Simulation summary

Cr3Si-type Nb3Si by PW91 -> volume per atom 16.8 Å3/atom [measured: Nb3Si (Pm-3m): volume 18.79 Å³/atom (diffraction)]
CsCl-type YAu by DFT-r2SCAN -> mean density of states in a window of roughly ±0.2 eV centred on EF 0.529 states/eV per atom, ⟨vF⟩ 6.783 10⁵ m/s
MgZn3SSe3 in Pm, +2% biaxial strain in the (001) plane by DFT-r2SCAN -> unit-cell edge length a 8.180 Å, b-axis lattice constant 4.088 Å, unit-cell edge length c 11.02 Å, crystal density 4.413 g/cm^3, nearest-neighbor distance averaged over all atoms 2.437 Å, shortest S–neighbor distance in the first coordination shell 2.366 Å
K4PtNiH4 in P4/mmm by MACE-MPA-0 (machine-learned potential) -> formation energy from the elements -0.18 eV per atom
c-zirconium(IV) nitride by DFT-PBE -> lowest Γ-point phonon frequency excluding acoustic modes (imaginary reported as negative) 127.3 cm-1
NiAg2Zn in P4/mmm by DFT-PBEsol (remark: without LO-TO splitting) -> highest Γ-point phonon frequency 215 cm-1
Al4PAs3 in R3m, +1.5% biaxial strain in the (0001) plane by PET-MAD-S 1.6 (machine-learned potential) -> volume per atom 22.8 Å3/atom
Hf2TiVO8 in Cm by DFT-r2SCAN -> volume per atom 13.1 Å3/atom
HfCoVSi2 in I-4m2 by TPSS -> total DOS at the Fermi energy 0.564 states/eV per atom, spin polarisation near the Fermi level -13.24 %, largest local magnetic moment (spin contribution) 0.866 μ_B
Cd4ZnHgTe6 in Pm, +2.25% uniaxial strain along [010] by DFT-r2SCAN -> unit-cell edge length a 7.867 Å, b-axis lattice constant 4.684 Å, unit-cell edge length c 11.19 Å, crystal density 5.966 g/cm^3, nearest-neighbor distance averaged over all atoms 2.781 Å, shortest Te–neighbor distance in the first coordination shell 2.659 Å
TaNb3Co12 in Pmm2, -1.2% uniaxial strain along [010] by DFT-PBEsol -> largest Ta–ligand distance in the first coordination shell 2.575 Å, average strain perpendicular to the loading direction 0.337 %
CeZn5 in P6/mmm, +2.4% biaxial strain in the (11-20) plane by DFT-PBEsol (remark: doubtful) -> mean density of states in a window of roughly ±0.2 eV centred on EF 1.284 states/eV per atom, spin polarisation near the Fermi level 57.95 %
CuZr in Cm, +1% biaxial strain in the (001) plane by DFT-r2SCAN -> mean density of states in a window of roughly ±0.2 eV centred on EF 0.893 states/eV per atom, strain energy Es 1.626 meV per atom, average in-plane stress (tensile positive) 1.503 GPa
Zr2GeSiO8 in I-4 by DFT-PBE (remark: doubtful) -> electron effective mass 1.61 m_0
LaNi2As2 in P4/nmm, -1.2% biaxial strain in the (001) plane by DFT-PBE -> volume per atom 17.1 Å3/atom
4H-zinc sulphide, +1.6% biaxial strain in the (10-10) plane, other dimensions held by DFT-PBEsol -> orientationally averaged effective hole mass (harmonic average) 0.404 m_0, strain energy Es 4.516 meV per atom, average in-plane stress (tensile positive) 2.697 GPa [measured: unstrained ZnS (phase not stated): hole mass 0.58 m_e]
Al2B2N3Sb in Amm2, at 16 GPa by DFT-PBE -> volume per atom 11.1 Å3/atom
trinickel tetrasulfide in Fd-3m, -2.4% biaxial strain in the (001) plane by DFT-PBEsol -> mean density of states in a window of roughly ±0.4 eV centred on EF 0.569 states/eV per atom, strain energy Es 11.35 meV per atom, average in-plane stress (tensile positive) -5.192 GPa
InAu2Sb3 in Imm2 by AM05 -> mean density of states in a window of roughly ±0.2 eV centred on EF 0.466 states/eV per atom
HfZr2TiO8 in I-4, -2% uniaxial strain along [110] by MACE-MPA-0 (machine-learned potential) -> volume per atom 11.4 Å3/atom
HfSi5C3Ge3 in P3m1 by DFT-PBEsol -> crystal density 5.369 g/cm^3, nearest-neighbor distance averaged over all atoms 2.167 Å, unit-cell edge length a 3.008 Å, unit-cell edge length c 22.61 Å, average of the 10 shortest interatomic distances from the Hf site 2.933 Å
FeB in Pnma by DFT-PBEsol -> crystal density 7.156 g/cm^3, nearest-neighbor distance averaged over all atoms 1.955 Å, unit-cell edge length a 5.318 Å, b-axis lattice constant 2.939 Å, unit-cell edge length c 3.958 Å, average of the 7 shortest interatomic distances from the Fe site 2.120 Å [measured: density 6.71 g/cm³ (X-ray density), a = 5.502, b = 2.948, c = 4.06 Å (300 K, diffraction, on the paper's own axes)]
AlB5N6 in Amm2, at 6 GPa by rev-vdW-DF2 -> largest N–ligand distance in the first coordination shell 1.535 Å, volume strain εV -10.83 %
CdZn3S3Se in P3m1 by PET-OMat-S (machine-learned potential) -> lowest Γ-point phonon frequency excluding acoustic modes (imaginary reported as negative) 40.03 cm-1